First-principles data

With r²SCAN, we obtain for the (11-20) surface of AgCoNiAl3 in P3m1 (8.4 Å film) an electron work function of 4.76 eV.
With PBE, we obtain for the (110) surface of AuPdZn2 in Fm-3m (6.6 Å film) an electron work function of 4.70 eV.
With revPBE, we obtain for a (001)-oriented rock-salt titanium(IV) carbide surface (10.7-Å-thick slab) an electron work function of 4.43 eV. In experiments on it, the work function is 3.8 eV ((001) face, experiment quoted from Oshima et al.).
With r²SCAN, we obtain for a (101̄1)-oriented AgAl surface in #166 (5.1-Å-thick slab) an electron work function of 4.30 eV.
With LDA, we obtain for the (11-20) surface of rhombohedral Bi in R-3m (11.3 Å film) an electron work function of 4.30 eV. When Bi (rhombohedral, R-3m) is measured, the work function is 4.34 eV.
With PBE, we obtain for a (110)-oriented slab of CoFe (around 10 angstroms thick, outermost iron swapped out for platinum) an electron work function of 5.34 eV.
Calculations on a (001)-oriented slab of GaAl₂ (approx. thickness: 9 Å, orientation: {111} (parent cubic basis), substitution: Cd for outermost Al) with LDA yield an electron work function of 4.17 eV.
Calculations on a (101̄0)-oriented slab of titanium (~13 Å thick) with LDA yield an electron work function of 3.86 eV.
Calculations on neutral antisite Sn on the Bi sublattice (site 2 of 4) in a sheet of SnGeBi₄Se₄Te₄ (supercell of 28 atoms) with PBEsol (remark: doubtful) yield an electron work function of 5.16 eV.
Calculations on a sheet of Cu4S3O with PBE yield an electron work function of 4.93 eV.
Calculations on the (0001) surface of D019 Ti3Sn in P63/mmc (4.7 Å film) with PBEsol yield an electron work function of 4.33 eV.
With PBE, we obtain for the (11-20) surface of In2PSb in R-3m (6.0 Å film) an electron work function of 4.12 eV.
Calculations on a (100)-oriented Sc₂AlN₃ surface in #12 (4.6-Å-thick slab) with r²SCAN yield an electron work function of 3.25 eV.
Calculations on a two-dimensional (2D) nanosheet of MoReS₄ in #6 (layer number N = 1) with LDA+SOC yield an electron work function of 4.79 eV.
Calculations on a (100)-oriented orthorhombic platinum monosilicide surface in #62 (11.2-Å-thick slab) with PBEsol yield an electron work function of 5.03 eV. Measurements on PtSi (Pnma) find a work function of 5.4 eV (approximate mid-value of reported values).
Calculations on a sheet of PdTa2Se5 in Cmcm (2 layers) with r2SCAN+D3(BJ) yield an electron work function of 5.14 eV.
With PBEsol, we obtain for a (110)-oriented slab of HfZrZn (around 9 angstroms thick, outermost zinc swapped out for cadmium) an electron work function of 4.28 eV.
With PBEsol, we obtain for a (100)-oriented slab of BaIn₄ (around 7 angstroms thick, outermost indium swapped out for aluminum) an electron work function of 3.72 eV.
With optB88-vdW, we obtain for the (100) surface of Ag2CoSn in P4/nmm (8.2 Å film) an electron work function of 4.68 eV.
Calculations on a (100) film of CrO2 (about 9 Å thick) with PBEsol yield an electron work function of 5.98 eV.
Calculations on the (11-20) surface of Li4Mg2AuGa in R3m (6.9 Å film) with RPBE+D3 yield an electron work function of 3.62 eV.
With r²SCAN, we obtain for a (112̄0)-oriented Ta₂CS surface in #166 (14.6-Å-thick slab) an electron work function of 3.96 eV.
Calculations on a (100)-oriented rutile vanadium(IV) oxide surface in #136 (6.9-Å-thick slab) with PBE yield an electron work function of 5.78 eV. In the lab, VO2 (P21/c) shows a work function of 4.81 eV.
Calculations on the (11-20) surface of L11 NiCu in R-3m (7.4 Å film) with LDA yield an electron work function of 4.89 eV.
With HSE06, we obtain for a (100)-oriented PdSeS surface in #29 (11.4-Å-thick slab) an electron work function of 5.49 eV.
Calculations on a (101̄0)-oriented hcp zinc metal surface (11.3-Å-thick slab) with LDA yield an electron work function of 4.34 eV. Measurements on Zn (P63/mmc) find a work function of 4.3 eV (value at 0 K).
Calculations on a (010)-oriented CoAl₇ surface in #12 (7.1-Å-thick slab) with PW91 yield an electron work function of 3.89 eV.
Calculations on a (100)-oriented Ni₂GeNb surface in #59 (4.0-Å-thick slab) with PBE yield an electron work function of 4.53 eV.
Calculations on a (112̄0)-oriented CoNiSi₄ surface in #166 (5.7-Å-thick slab) with PBEsol yield an electron work function of 4.93 eV.
Calculations on a (100)-oriented TiVGe₂Si₂ surface in #5 (6.2-Å-thick slab) with r²SCAN yield an electron work function of 4.31 eV.
With r2SCAN+D3(BJ), we obtain for a (110) film of CdO (about 8 Å thick, with Hg for the outermost Cd) an electron work function of 5.38 eV.
With PBE, we obtain for a (010)-oriented slab of HfZrSi₂ (~11 Å thick, indexed on the ordered crystal's axes) an electron work function of 3.86 eV.